First-principles data

TiGeSb (P4/nmm, #129)
functional: r²SCAN
volume: 18.8 A^3/atom
experiment: volume 18.76 Å³/atom (295 K, diffraction)